Mg4Zn2S3Se3 (space group P3m1) / DFT-PBEsol / static dielectric constant: 8
AlCl6LiRb2 (space group Fm-3m, #225) / DFT-PBEsol (remark: without LO-TO splitting) / highest zone-center phonon frequency: 351 cm⁻¹
ordered In0.375Ga0.625P0.25As0.75 (space group R3m, #160), (0001) plane strained biaxially by -0.8% / MACE-MPA-0+D3(BJ) (machine-learned potential) / energy relative to the unstrained cell: 1.292 meV/atom / mean in-plane stress, positive in tension: -1.080 GPa
SnPb7Si4 (space group P1) / rev-vdW-DF2 / density of states within about 0.4 eV of the Fermi level: 0.401 states/eV per atom
Cu2LaSb2Sr (space group P-3m1, #164) / DFT-HSE06 (remark: doubtful: it includes the strain energy of another functional's geometry) / formation energy: -0.9 eV per atom
InLa4Zn (space group P4/mmm, #123) / optB88-vdW / calculated band gap: 0.0 eV
CdGeK2O4 (space group I-4, #82) / vdW-DF-C09 (remark: doubtful) / hole mass (harmonic mean over directions): 4.333 m_e
ordered Ga0.2Al0.8N (space group I4/m, #87), uniaxial [001] strain of +0.5% / DFT-r2SCAN / volume: 8 Å³ per atom
Al2AsGa2In2Sb5 (space group P1, #1) / evGW@r2SCAN / calculated band gap: 1.0 eV
S7Sn3TeV (space group P3m1, #156) / rVV10 / density of states within about 0.4 eV of the Fermi level: 0.269 states/eV per atom / spin polarisation near the Fermi level: 61.62 % / shear modulus (Hill average): 18.74 GPa / Young's modulus (Hill average): 47.84 GPa / elastic constant C11: 104.2 GPa / elastic constant C12: 35.65 GPa
RhSi3Sr (space group I4mm, #107) / DFT-HSE06 / density of states within about 0.2 eV of the Fermi level: 0.309 states/eV per atom
cassiterite (tin(IV) oxide), (110) plane strained biaxially by -1% / rigid-ion Morse (force field) / volume: 12 Å³ per atom [observed: unstrained SnO2 (P42/mnm): volume 11.92 Å³/atom (diffraction)]
L12 Pd3V, uniaxial [111] strain of +0.75% / MEAM (force field) (remark: not the ground state) / energy relative to the unstrained cell: 0.611 meV/atom / uniaxial stress, positive in tension: 1.802 GPa
Mg3Cd4S5Se2 (space group R3m) / PET-OMAD-S (machine-learned potential) / elastic constant C44: 12.77 GPa / Poisson's ratio (Hill average): 0.377 / longitudinal speed of sound in a polycrystal: 4.304 km/s / transverse speed of sound in a polycrystal: 1.915 km/s / elastic Debye temperature: 220.7 K
AgCuF6 (space group R-3, #148), (11-20) plane strained biaxially by +2.4% / DFT-HSE06 (remark: without LO-TO splitting) / highest zone-center phonon frequency: 548 cm⁻¹
IrLa6O12 (space group R-3, #148), uniaxial [0001] strain of +2.4% / vdW-DF-cx / largest spin moment on one atom: 1.481 μB
AuCoP (space group P4/nmm, #129) / DFT-PBEsol (remark: doubtful: the cell is unstable against strain in DFT) / elastic constant C11: 19.77 GPa / elastic constant C12: 308.1 GPa / elastic constant C13: 160.7 GPa / elastic constant C33: 256.5 GPa / elastic constant C44: -68.47 GPa
C5GeSn2 (space group P3m1, #156) / PET-OMat-S (machine-learned potential) / formation energy: 1.1 eV per atom
HfN3RuV (space group Imm2, #44), at the lattice parameters of HfTiVN3 / TM / calculated band gap: 0.0 eV
ordered In0.25Ga0.25Al0.5N (space group Amm2, #38), (001) plane strained biaxially by -1.5% / LAK / calculated smallest direct gap: 2.516 eV
AgI5Zn2 (space group P1, #1), 1.5 GPa / DFT-r2SCAN / lowest optical phonon at the zone centre (negative if imaginary): 20.44 cm⁻¹ / mean electronic relative permittivity: 4.763 / long-wavelength refractive index (mean over directions): 2.182
wurtzite AlN (space group P63mc), -0.75% biaxial strain in the (11-20) plane / DFT-PBEsol / energy relative to the unstrained cell: 1.506 meV/atom / mean in-plane stress, positive in tension: -2.961 GPa
Co4Ni (space group Immm, #71), (100) plane strained biaxially by -1.2% / DFT-PBEsol / volume: 10 Å³ per atom
AcH6Rh (space group R-3m, #166), (0001) plane strained biaxially by -2% / r2SCAN+D3(BJ)-ATM+SOC / energy relative to the unstrained cell: 3.816 meV/atom / mean in-plane stress, positive in tension: -3.129 GPa
ordered Mg0.5Zn0.5S0.25Te0.5Se0.25 (space group Pm, #6) / DFT-PBEsol / formation energy: -0.8 eV per atom
V2Mn (space group I4/mmm), -1.5% biaxial strain in the (110) plane / DFT-r2SCAN / lowest optical phonon at the zone centre (negative if imaginary): 230.4 cm⁻¹
Lu4N2S2Se (space group C2/m, #12) / PET-OMat-S (machine-learned potential) / bulk modulus: 81 GPa
MgSe2 (space group Pnnm, #58), at the lattice parameters of MgTe2 / DFT-HSE06 (remark: without LO-TO splitting) / highest zone-center phonon frequency: 252 cm⁻¹
CaLi2Na2P2 (space group R-3m, #166), uniaxial [1-100] strain of -2.4% / DFT-PBEsol (remark: doubtful) / mean electronic relative permittivity: 7.810 / long-wavelength refractive index (mean over directions): 2.795
AlAs3Ga4N2 (space group R3m, #160) / DFT-PBEsol / elastic constant C33: 202.5 GPa / elastic constant C44: 40.46 GPa / Poisson's ratio (Hill average): 0.296 / Vickers hardness (empirical estimate): 6.467 GPa / longitudinal speed of sound in a polycrystal: 5.306 km/s / transverse speed of sound in a polycrystal: 2.854 km/s
LuMgNO (space group Pmma, #51) / DFT-r2SCAN (remark: without LO-TO splitting) / highest zone-center phonon frequency: 550 cm⁻¹
ordered InP0.6As0.4 (space group Imm2, #44) / vdW-DF3-opt2 / formation energy: -0.2 eV per atom